Within PBEsol, NaCl-type calcium monoselenide is found to have a ρ of 3.898 g/cm³, an average nearest-neighbor distance of 2.938 Å, an a-axis length of 5.876 Å and a mean Se-site bond distance (CN = 6) of 2.938 Å. Experimentally, CaSe (Fm-3m) has a density of 3.806 g/cm³ and a = 5.91 Å (host lattice for dilute Eu2+ doping).
SnTe8W [P422] (lattice parameters set to TiWTe8 values) was studied in PBEsol, where its average nearest-neighbor distance equals 2.861 Å and its mean Sn-site bond distance (CN = 8) equals 3.060 Å.
cubic PbVO3 [Pm-3m] was studied in HSE06, where its calculated band gap equals 0.00 eV.
ScTaO4 [I-4m2] was studied in GLLB-SC, where its m_e* equals 0.65 m0.
rhombohedral BiFeO3 [R3c] (+0.75% biaxial strain in the (0001) plane) was studied in TPSS, where its m_e* equals 5.32 m0.
PtSi2Ti [P21/m] was studied in PBEsol, where its DOS near E_F (about ±0.2 eV) equals 0.322 states/eV per atom.
Within LDA, WVS2Se2 [P3m1] (+3% biaxial strain in the (0001) plane) is found to have a DOS near E_F (about ±0.2 eV) of 0.423 states/eV per atom, a spin polarization near E_F of -36.45 % and a max. atomic spin moment m_s of 0.546 Bohr magnetons.
Within LDA, HgZn3Te4 [Cm] is found to have a m_e* of 0.05 m0.
Within LDA, a sheet of Ga5In3Se8 (-2% equibiaxial in-plane strain) is found to have a calculated band gap of 2.13 eV.
Al3Zr4 [P6/mmm] (+1.2% equibiaxial strain in (0001)) was studied in CHGNet 0.3.0 (machine-learned potential), where its V/N equals 20.1 Å³/atom.
Within PET-OMat-S (machine-learned potential), C5Hf4Zr [I4/mmm] is found to have a B_0 of 231 GPa.
Within PBEsol, Al4As3P [Pmm2] (+0.75% equibiaxial strain in (001)) is found to have a V/N of 22.5 Å³/atom.
Within PET-OMat-S (machine-learned potential), a sheet of CaCdCl4 (in-plane uniaxial ε = +3%, ⊥ shortest lattice translation) is found to have an E(ε) − E(0) of 2.735 meV atom⁻¹ and a σ_2D (uniaxial, tensile positive) of 0.629 N/m.
Within PBEsol, CuZr2 [I4/mcm] is found to have a ΔH_f of -0.14 eV per atom. In the lab, CuZr2 (I4/mmm) shows a formation enthalpy of -32.85 kJ/mol (high-temperature calorimetry).
Al3As3GaSb [Ima2] was studied in LAK, where its calculated band gap equals 1.05 eV.
manganese silicon nitride [Pna21] (↑↓↑↓ spin stacking of (001) planes) was studied in PBEsol, where its max. atomic spin moment m_s equals 3.548 Bohr magnetons and its total energy relative to the ferromagnetically initialized calculation equals -271.5 meV per Mn atom.